Simulation summary

r²SCAN gives FeRu2Ti3 (space group P4/mmm) (at p = 6 GPa) a unit-cell parameter a of 3.007 Å, a unit-cell edge length c of 9.002 Å, a crystallographic density Dx of 8.192 g/cm^3, a mean nearest-neighbour distance of 2.594 Å, a shortest Ru–neighbor distance in the first coordination shell of 2.617 Å and a longest Ru–X distance (X = first-shell neighbor) of 2.622 Å.
Measurements on C12H11Cl3CoN6 (P-1) find a = 6.717, b = 9.674, c = 12.513 Å (single crystal, 100 K, single-crystal X-ray diffraction, on the paper's own axes). r2SCAN+D3(BJ) gives C12H11Cl3CoN6 (space group P-1) (at p = 1 GPa) a unit-cell parameter a of 6.449 Å, a b of 9.616 Å, a unit-cell edge length c of 12.12 Å, a crystallographic density Dx of 1.858 g/cm^3, a mean nearest-neighbour distance of 1.247 Å and a shortest Cl–neighbor distance in the first coordination shell of 1.999 Å.
HSE06 predicts that Si5Ge4Sn (space group Imm2) (at 4 GPa) has a unit-cell parameter a of 3.921 Å, a b of 3.926 Å, a unit-cell edge length c of 27.82 Å, a crystallographic density Dx of 4.262 g/cm^3, a mean nearest-neighbour distance of 2.385 Å and a shortest Ge–neighbor distance in the first coordination shell of 2.378 Å.
r²SCAN predicts that Ga2Cr5C3 (space group R-3m) (at p = 12 GPa) has a unit-cell parameter a of 2.818 Å, a unit-cell edge length c of 43.56 Å, a crystallographic density Dx of 7.243 g/cm^3, a mean nearest-neighbour distance of 2.062 Å, a shortest C–neighbor distance in the first coordination shell of 1.913 Å and a longest C–X distance (X = first-shell neighbor) of 2.024 Å.
In experiments on unstrained Cr3C2 (orthorhombic, Pnma), the density is 6.68 g/cm³ (theoretical density). r²SCAN gives Cr3C2 (space group Cmcm) (-1.2% axial strain in the [010] direction) a unit-cell parameter a of 2.819 Å, a b of 9.061 Å, a unit-cell edge length c of 6.866 Å, a crystallographic density Dx of 6.816 g/cm^3, a mean nearest-neighbour distance of 1.948 Å and a shortest Cr–neighbor distance in the first coordination shell of 1.927 Å.
PBEsol predicts that Mn4Co2GaSi (space group P-4m2) (-1.2% biaxial strain in the (001) plane) (remark: doubtful) has a unit-cell parameter a of 3.903 Å, a unit-cell edge length c of 5.713 Å, a crystallographic density Dx of 8.308 g/cm^3, a mean nearest-neighbour distance of 2.402 Å, a shortest Ga–neighbor distance in the first coordination shell of 2.446 Å and a longest Ga–X distance (X = first-shell neighbor) of 2.453 Å.
r²SCAN gives Mo4Ti3 (space group I4/mmm) (under biaxial strain of -1.6% in the (001) plane) a unit-cell parameter a of 3.091 Å, a unit-cell edge length c of 22.98 Å, a crystallographic density Dx of 7.976 g/cm^3, a mean nearest-neighbour distance of 2.686 Å, a shortest Ti–neighbor distance in the first coordination shell of 2.719 Å and a longest Ti–X distance (X = first-shell neighbor) of 3.509 Å.
r²SCAN gives Ga2CuPtSr (space group P4/nmm) a unit-cell parameter a of 4.410 Å, a unit-cell edge length c of 9.953 Å, a crystallographic density Dx of 8.334 g/cm^3, a mean nearest-neighbour distance of 2.668 Å, a shortest Sr–neighbor distance in the first coordination shell of 3.287 Å and a longest Sr–X distance (X = first-shell neighbor) of 3.853 Å.
As measured, Cu2BaSe2 (Pnma) has a = 9.594, b = 4.214, c = 10.775 Å (diffraction, on the paper's own axes). r²SCAN gives Cu2BaSe2 (space group Pnma) (under biaxial strain of +3% in the (001) plane) a unit-cell parameter a of 9.877 Å, a b of 4.324 Å, a unit-cell edge length c of 10.55 Å, a crystallographic density Dx of 6.227 g/cm^3, a mean nearest-neighbour distance of 2.621 Å and a shortest Ba–neighbor distance in the first coordination shell of 3.171 Å.
r²SCAN gives ZnRu4Ni2Hf (space group Amm2) (under biaxial strain of -0.75% in the (001) plane) a unit-cell parameter a of 4.270 Å, a b of 5.412 Å, a unit-cell edge length c of 9.399 Å, a crystallographic density Dx of 11.71 g/cm^3, a mean nearest-neighbour distance of 2.554 Å and a shortest Hf–neighbor distance in the first coordination shell of 2.616 Å.
HSE06 predicts that ordered Mg0.25Cd0.75Te (space group I-42m) (under biaxial strain of -0.75% in the (110) plane) has a unit-cell parameter a of 6.532 Å, a unit-cell edge length c of 12.98 Å, a crystallographic density Dx of 5.229 g/cm^3, a mean nearest-neighbour distance of 2.803 Å, a shortest Cd–neighbor distance in the first coordination shell of 2.831 Å and a longest Cd–X distance (X = first-shell neighbor) of 2.839 Å.
HSE06+D3 gives SnHf2S4Se2 (space group P3m1) (at p = 1 GPa) a unit-cell parameter a of 3.657 Å, a unit-cell edge length c of 17.89 Å, a crystallographic density Dx of 6.106 g/cm^3, a mean nearest-neighbour distance of 2.566 Å, a shortest S–neighbor distance in the first coordination shell of 2.526 Å and a longest S–X distance (X = first-shell neighbor) of 2.561 Å.
In the lab, CrCuO2 (P63/mmc) shows a = 2.974, c = 11.4 Å (diffraction). PBEsol gives CrCuO2 (space group P6_3/mmc) a unit-cell parameter a of 2.964 Å, a unit-cell edge length c of 11.31 Å, a crystallographic density Dx of 5.693 g/cm^3, a mean nearest-neighbour distance of 1.871 Å, a shortest Cr–neighbor distance in the first coordination shell of 1.978 Å and a longest Cr–X distance (X = first-shell neighbor) of 1.978 Å.
r²SCAN gives In6AgCuNi4 (space group P2/m) a unit-cell parameter a of 5.258 Å, a b of 8.860 Å, a unit-cell edge length c of 5.333 Å, a crystallographic density Dx of 8.354 g/cm^3, a mean nearest-neighbour distance of 2.631 Å and a lattice angle β of the conventional cell of 118.8 °.
r²SCAN gives Hg2MgPb3Te6 (space group Cmmm) (at p = 2 GPa) a unit-cell parameter a of 6.274 Å, a b of 18.41 Å, a unit-cell edge length c of 6.280 Å, a crystallographic density Dx of 8.300 g/cm^3, a mean nearest-neighbour distance of 3.013 Å and a shortest Te–neighbor distance in the first coordination shell of 2.862 Å.
Measurements on GeBi2Te4 (R-3m) find a = 4.322 Å (trigonal) and a density of 7.54 g/cm³ (hexagonal, experimental density). r2SCAN+rVV10 gives GeBi2Te4 (space group R-3m) a unit-cell parameter a of 4.331 Å, a unit-cell edge length c of 42.06 Å, a crystallographic density Dx of 7.299 g/cm^3, a mean nearest-neighbour distance of 3.025 Å, a shortest Ge–neighbor distance in the first coordination shell of 2.996 Å and a longest Ge–X distance (X = first-shell neighbor) of 2.996 Å.